First-principles data

| crystal | symmetry | method | remark | result | measured |
|---|---|---|---|---|---|
| cubic perovskite potassium zinc trifluoride | - | DFT-r2SCAN | - | volume per atom 13.3 A^3/atom | volume 13.29 Å³/atom (diffraction) |
| tetragonal B3N2P | I-4m2, no. 119 | PBEsol on HSE06 bands + SOC | doubtful | μ_h along c at 300 K 37.89 cm² V⁻¹ s⁻¹ | - |